Simulation summary

Task: estimate the optB88-vdW result for a neutral nitrogen vacancy (site 6 of 6) in In$_2$AlN$_3$ (space group #156) (supercell of 48 atoms).
Answer: calculated largest eigenvalue gap in the neighborhood of the Fermi level 0.399 eV and calculated electronic gap between occupied and empty levels 0.000 eV

Q: What does DFT (LDA) give for a (001) film of chromium monoboride (CrB) (with a thickness of about 7 Å) (remark: doubtful)?
A: The E$_{vac}$ − E$_F$ is 4.94 eV.

Q: What does PBE+D3(BJ) give for a sheet of palladium thiophosphate (Pd$_3$P$_2$S$_8$) (space group #164) (3 ML)?
A: The cleaving energy is 0.45 J/m2.

In the lab, bulk AlP (zincblende, F-43m) shows a smallest direct gap of 3.58 eV (300 K).
Q: What does DFT (PBE) give for the (110) surface plane of zinc blende aluminium phosphide (space group #216) (13.6 Å thick)?
A: The calculated min. direct gap is 1.434 eV.

In experiments on GeO2 (P42/mnm), the formation enthalpy is -580.1 kJ/mol, or -2.004 eV/atom (298.15 K).
Task: estimate the SevenNet-0 (machine-learned potential) result for rutile germanium oxide.
Answer: ΔE$_f$ -1.66 eV atom⁻¹

Task: estimate the rigid-ion Morse (force field) result for TiSi$_2$O$_6$ (space group #5).
Answer: volume 14.4 Å3/atom

Task: estimate the DFT (PBEsol) result for GeSi2C2Sn (space group P3m1).
Answer: density of states N(E) averaged over approximately E$_F$ ± 0.2 eV 0.169 states/eV per atom

Q: What does SevenNet-0 (machine-learned potential) give for La$_3$BiSc$_2$Al$_2$O$_{12}$ (space group #81)?
A: The ΔE$_f$ is -3.12 eV atom⁻¹.